NbWS3Se (P3m1) by LDA (VWN) => density of states N(E) averaged over approximately EF ± 0.2 eV 0.509 states/eV per atom
Sr2Cr3As2O2 (I-4m2), at 4 GPa by r2SCAN+rVV10 => density of states N(E) averaged over approximately EF ± 0.2 eV 0.263 states/eV per atom, spin polarisation near the Fermi level 9.29 %, highest spin magnetic moment among all atomic sites 3.278 μ_B [experiment: Sr2Cr3As2O2 (I4/mmm) at ambient pressure: ordered moment = 3.34 μB (for Cr, neutron powder diffraction)]
YCuSn (P6_3mc) by HSE06 => density of states N(E) averaged over approximately EF ± 0.2 eV 0.108 states/eV per atom
Zr2N2Te (P6_3/mmc), at 5 GPa by PBEsol => density of states N(E) averaged over approximately EF ± 0.2 eV 0.108 states/eV per atom